Computed values

With r2SCAN+rVV10, we obtain for SnS (P4/nmm) (remark: without LO-TO splitting) a highest zone-center phonon frequency of 218 cm-1.
With PBEsol, we obtain for GaP (+2% biaxial strain in the (110) plane, other dimensions held) (remark: without LO-TO splitting) a highest zone-center phonon frequency of 343 cm-1. Experimentally, unstrained GaP (F-43m) has a highest zone-centre phonon of 364.8 cm⁻¹ (far-infrared ellipsometry).
Calculations on Sb₂Ga₂P₃As (Pm) with PBEsol (remark: without LO-TO splitting) yield a highest zone-center phonon frequency of 361 cm-1.
With PBEsol, we obtain for InScO₃ (P6₃/mmc) (on the lattice of InGaO3) (remark: without LO-TO splitting) a highest zone-center phonon frequency of 739 cm-1.
Calculations on InGaSb₂ (P3m1) (-1% biaxial strain in the (0001) plane) with SevenNet-0 (machine-learned potential) (remark: without LO-TO splitting) yield a highest zone-center phonon frequency of 174 cm-1.
With PET-OMat-S (machine-learned potential), we obtain for Ag₆InSn (P4/mmm) (remark: without LO-TO splitting) a highest zone-center phonon frequency of 136 cm-1.
Calculations on BaSrAs (Imm2) with MACE-MPA-0 (machine-learned potential) (remark: without LO-TO splitting) yield a highest zone-center phonon frequency of 128 cm-1.
Calculations on Ag₃Cu₃Al₂ (R3̄m) with PET-OMat-S (machine-learned potential) (remark: without LO-TO splitting) yield a highest zone-center phonon frequency of 237 cm-1.
Calculations on Zn₂SeTe (P3m1) (+2% uniaxial strain along [0001]) with SevenNet-l3i5 (machine-learned potential) (remark: without LO-TO splitting) yield a highest zone-center phonon frequency of 185 cm-1.
With PET-OMAD-S (machine-learned potential), we obtain for Sr₂Zn₄TlIn (R3̄m) (remark: without LO-TO splitting) a highest zone-center phonon frequency of 162 cm-1.
Calculations on AlInN₂ (R3̄m) with PBEsol (remark: without LO-TO splitting) yield a highest zone-center phonon frequency of 607 cm-1.
With PET-OMat-S (machine-learned potential), we obtain for CoNi₃Ge₂Si₂ (Pmm2) (remark: doubtful; without LO-TO splitting) a highest zone-center phonon frequency of 418 cm-1.
Calculations on TiHfSi₄ (F222) with PET-OMAD-S (machine-learned potential) (remark: without LO-TO splitting) yield a highest zone-center phonon frequency of 388 cm-1.
Calculations on zincblende CdS (F4̄3m) with PBEsol (remark: without LO-TO splitting) yield a highest zone-center phonon frequency of 235 cm-1. Experiment gives CdS (F-43m) a highest zone-centre phonon of 246 cm⁻¹ (film, 4.1 nm, 100 K, in situ resonant Raman).
Calculations on Bi4As (I4/mmm) with MACE-MPA-0 (machine-learned potential) (remark: doubtful: it relaxed to a cell whose proportions differ from the given one's by over 8%; without LO-TO splitting) yield a highest zone-center phonon frequency of 72 cm-1.
Calculations on c-BN (+1.2% uniaxial strain along [110]) with PBE (remark: without LO-TO splitting) yield a highest zone-center phonon frequency of 1029 cm-1. As measured, unstrained BN (zinc blende, F-43m) has a highest zone-centre phonon of 1055 cm⁻¹ (UV Raman).
With PET-MAD-S 1.6 (machine-learned potential), we obtain for Cd₃SbAs (Cmme) (remark: without LO-TO splitting) a highest zone-center phonon frequency of 178 cm-1.
Calculations on Fe₁₃Sn₃ (Pm3̄m) with SevenNet-0 (machine-learned potential) (remark: without LO-TO splitting) yield a highest zone-center phonon frequency of 246 cm-1.
Calculations on Cu₂ZnPbO₄ (P3̄m1) with SevenNet-l3i5 (machine-learned potential) (remark: without LO-TO splitting) yield a highest zone-center phonon frequency of 723 cm-1.
Calculations on hexagonal-diamond Ge (P6₃/mmc) (+3.6% biaxial strain in the (10-10) plane) with r2SCAN (remark: without LO-TO splitting) yield a highest zone-center phonon frequency of 284 cm-1. Experimentally, unstrained Ge (4-layer polytype, P63/mmc) has a highest zone-centre phonon of 299 cm⁻¹ (powder, Raman).
With SevenNet-l3i5 (machine-learned potential), we obtain for GeSi₅C₆ (P3m1) (-4.5% biaxial strain in the (0001) plane) (remark: without LO-TO splitting) a highest zone-center phonon frequency of 907 cm-1.
Calculations on HgZn₃S₃Se (P3m1) with PBEsol (remark: without LO-TO splitting) yield a highest zone-center phonon frequency of 332 cm-1.
Calculations on LiFeAsO₄ (I4̄) with PET-OMat-S (machine-learned potential) (remark: without LO-TO splitting) yield a highest zone-center phonon frequency of 763 cm-1.
Calculations on K2PtC2 (P-3m1) (+4.5% biaxial strain in the (11-20) plane, other dimensions held) with PBEsol (remark: without LO-TO splitting) yield a highest zone-center phonon frequency of 1682 cm-1. Experiment gives unstrained K2PtC2 (P-3m1) a highest zone-centre phonon of 1840 cm⁻¹ (powder, Raman).
Calculations on MnRuPt₄Al₂ (R3̄m) with PET-OMat-S (machine-learned potential) (remark: without LO-TO splitting) yield a highest zone-center phonon frequency of 293 cm-1.
With PBE, we obtain for SbInS₂ (P6̄m2) (remark: without LO-TO splitting) a highest zone-center phonon frequency of 271 cm-1.
Calculations on L12 La₃In (+1% biaxial strain in the (110) plane) with MACE-MPA-0 (machine-learned potential) (remark: without LO-TO splitting) yield a highest zone-center phonon frequency of 87 cm-1.
Calculations on AlCd₂ (I4/mmm) (on the lattice of AlAu2) with PBE (remark: without LO-TO splitting) yield a highest zone-center phonon frequency of 255 cm-1.
With MACE-MPA-0+D3(BJ) (machine-learned potential), we obtain for In₃AlO₆ (R3) (remark: without LO-TO splitting) a highest zone-center phonon frequency of 626 cm-1.
With PET-MAD-S 1.6 (machine-learned potential), we obtain for a sheet of C (remark: without LO-TO splitting) a highest zone-center phonon frequency of 1380 cm-1.
Calculations on Sb2S3 (R-3m) (+2.4% biaxial strain in the (0001) plane, other dimensions held) with PET-OMat-S+D3(BJ) (machine-learned potential) (remark: without LO-TO splitting) yield a highest zone-center phonon frequency of 266 cm-1.
With CHGNet 0.3.0 (machine-learned potential), we obtain for SnGeO₄ (Cmmm) (-1% biaxial strain in the (001) plane) (remark: without LO-TO splitting) a highest zone-center phonon frequency of 739 cm-1.